Task: estimate the DFT-PBEsol result for the (11-20) surface plane of hexagonal close-packed Ru (8.2 Å thick film) (remark: doubtful: it includes the strain energy of another functional's geometry).
Answer: surface energy 3.98 J/m2

Task: estimate the PET-OMat-S (machine-learned potential) result for the (11-20) surface of MgHg2S3 in P3m1 (4.1 Å film).
Answer: surface energy 0.22 J/m2

Task: estimate the r2SCAN+D3(BJ) result for the neutral V(P) defect in rhombohedral B6P in No. 166 (28-atom supercell).
Answer: net spin moment of the cell 1 μB and largest spin moment on one atom 0.278 μB

Task: estimate the PBE+D3(BJ) result for a freestanding sheet of rhombohedral MnBi2Te4 in No. 166 (2 layers thick).
Answer: electron affinity 4.10 eV

Q: What does PBE+D3(BJ) give for Nb3MoS3Se2Te3 in Pm?
A: The density of states within about 0.4 eV of the Fermi level is 0.618 states/eV per atom and the energy of mixing from Mo4S3Se2Te3 and Nb4S3Se2Te3 in the Pm structure is 14.10 meV/atom.

Task: estimate the DFT-PBEsol result for wurtz-stannite Li2CdGeO4.
Answer: energy of formation -1.81 eV/atom

Task: estimate the MACE-MPA-0 (machine-learned potential) result for the (11-20) surface plane of γ-MoC in No. 187 (7.2 Å thick film).
Answer: surface energy 3.20 J/m2

Q: What does DFT-PBE give for the neutral V(Nb) defect in orthorhombic HfZrNb2O8 in No. 25 (24-atom supercell)?
A: The density of states within about 0.4 eV of the Fermi level is 0.217 states/eV per atom.

Task: estimate the PBE+D3(BJ) result for trigonal NbWSe2Te2 in No. 156 (remark: doubtful: the average over energy may be far from the value at the Fermi level itself, and can even change the other way).
Answer: density of states within about 0.4 eV of the Fermi level 0.458 states/eV per atom

Task: estimate the AM05 result for the (11-20) surface plane of rhombohedral In5P4As in No. 160 (6.4 Å thick film) (remark: doubtful: it includes the strain energy of another functional's geometry).
Answer: surface energy 0.64 J/m2

Task: estimate the DFT (LDA) result for a sheet of rhombohedral graphite (C) in R-3m (4 layers) (remark: doubtful).
Answer: work function 4.52 eV
In the lab, C (P63/mmc) shows a work function of 4.8 eV (film, 7 layers, Kelvin probe force microscopy in ultra-high vacuum).

Q: What does PET-OMAD-S (machine-learned potential) give for gray antimony (Sb)?
A: The volume is 29.8 Å³/atom.
Experimentally, Sb (R-3m) has a volume of 29.96 Å³/atom (4 K, diffraction).